Simulation summary

At the r2SCAN+U level, Ni₂Rb₂Cs₅F₁₁ [#107] shows a formation energy of -2.8 eV/atom.
According to DFT-r2SCAN, Ni₄MnMg [#216] has a formation energy of -0.2 eV/atom.
According to r2SCAN with spin-orbit coupling, ΔSCF scaled to measurement, SrHfF6 [Fm-3m] (ion: Pb2+) has an energy of Pb²⁺'s A band in absorption of 6.53 eV.
According to DFT-HSE06, Cu₃IrH₆ [#163] has a theoretical least direct gap of 1.15 eV.
At the r2SCAN+U fit to orders level, FeTlF₆ [#148] (transition: Néel) shows a mean-field Néel temperature by the fit to orders of 18 K, a Curie-Weiss temperature by the fit to orders of -44 K, a magnon bandwidth by the fit to orders of 3 meV and a magnon speed by the fit to orders of 2.0 km/s.
According to r2SCAN+D4, AsI₃ [#2] has a density of 4.83 g/cm³. Experiment gives AsI3 (hexagonal, R-3) a density of 4.73 g/cm³ (298 K).
At the r2SCAN+U level, ReMoN₂F₄ [#44] shows a largest atomic moment of 1.43 μB, a magnetisation of 0.00 T and a lead of parallel spins over the best other order of -74 meV per magnetic atom.
At the DFT-PBE level, Mn2SiO4 [Fd-3m] shows a formation energy of -1.9 eV/atom. In experiments on Mn2SiO4 (tephroite, Pnma), the formation enthalpy is -413.5 kcal/mol (298 K).
At the DFT-PBEsol level, Dy2ScS3 [I4/mmm] shows a volume of 19 Å³/atom.
According to r2SCAN+rVV10, Y₂Te₃ [#11] has a density of 5.38 g/cm³ and a cohesive energy of 4.86 eV/atom.
According to DFT-HSE06, CdGa2S4 [P-3m1] has a theoretical least direct gap of 1.53 eV. In the lab, CdGa2S4 (thiogallate, I-4) shows a smallest direct gap of 3.25 eV (300 K, forbidden transition, optical).
According to DFT-r2SCAN, CsAuTeO5 [C2/m] has a formation energy of -1.1 eV/atom.
According to r2SCAN+rVV10, RhCuP₂S₆ [#163] has a theoretical band gap of 0.8 eV.
According to DFT-PBE, SrTlI₃ [#161] has a volume of 49 Å³/atom.
According to DFT-PBE, USrKTe₃ [#12] has a largest atomic moment of 2.72 μB, a magnetisation of 0.16 T, a size of the spin polarisation at Fermi level of 100 % and a lead of parallel spins over the best other order of 1 meV per magnetic atom.
According to DFT-r2SCAN, MoP [#62] has a volume of 15 Å³/atom. In the lab, MoP (P-6m2) shows a volume of 14.35 Å³/atom (diffraction).
At the r2SCAN+rVV10 level, CuFrCl₃ [#140] shows a volume of 26 Å³/atom.
At the DFT-PBEsol level, Rb2Cd2Br5Cl [P4/m] shows a magnetic moment of 0.0 μB/atom.
At the DFT-PBE level, MoV₂Ti [#225] shows a theoretical band gap of 0.0 eV.
According to DFT-r2SCAN, Au₃Cu [#59] has a bulk modulus of 154 GPa.
At the r2SCAN+U level, TaMnO₃F [#9] shows a formation energy of -2.9 eV/atom.
According to r2SCAN+D4, P₄NH₃ [#8] has a volume of 19 Å³/atom.
According to DFT-HSE06, SnMg₄BaSb₂ [#166] has a theoretical band gap of 0.7 eV.
According to r2SCAN+U, Li3FeMoO5 [P21] has a magnetic moment of 0.0 μB/atom.